C6H9N3Se2 (space group P2_1) by HSE12s => theoretical E_gap 1.8 eV
As2Ga2S3Te3 (space group R3m) by HSE => theoretical E_gap 0.0 eV
TiMoSi6C8 (space group R3m) by r²SCAN => theoretical E_gap 0.0 eV
GeSi5 (space group P3m1) by r²SCAN => theoretical E_gap 0.5 eV
ferric arsenate (FeAsO4) (space group C2), constrained to the FePO4 lattice by HSE => theoretical E_gap 4.4 eV
Ni5SnAs2 (space group Immm) by PBEsol+SOC => theoretical E_gap 0.0 eV
Cu2GaAlO4 (space group P-3m1), +1.6% biaxial strain parallel to (0001) by PBE0 => theoretical E_gap 3.1 eV; vs experimental value: unstrained CuAl0.5Ga0.5O2 (alloy, R-3m): band gap = 2.84 eV (optical absorption)
arsenic monosulfide (AsS) (space group C2/c), at a pressure of 6 GPa by HSE06+D3 => theoretical E_gap 1.7 eV; vs experimental value: AsS (P21/c) at ambient pressure: band gap = 2.4 eV (single crystal, photoconductivity threshold)
MnCo2Zn3 (space group Cmmm), +0.5% biaxial strain parallel to (001) by PBEsol+DMFT => theoretical E_gap 0.0 eV
W6Cu7 (space group R-3m), +3% [1-100] uniaxial strain, lateral dimensions fixed by r²SCAN => theoretical E_gap 0.0 eV
Y2ScAlO6 (space group C2/m) by evGW@r2SCAN => theoretical E_gap 6.8 eV
high-pressure clinoenstatite (magnesium metasilicate), [001], [010] shear strain component = +3.6% by HSE => theoretical E_gap 6.6 eV; vs experimental value: unstrained MgSiO3 (enstatite, Pbca): band gap = 8.8 eV (300 K, normal-incidence specular reflectance)